formula & space group & system & functional & Curie temperature TC by total-energy mapping [K] & experiment \\
\hline
double perovskite lanthanum nickel manganese oxide & P21/c, #14 & transition: Curie & r2SCAN+U fit to orders, Monte Carlo & 271 & Curie temperature 288 K (roughly, by SQUID magnetometry, on a single crystal) \\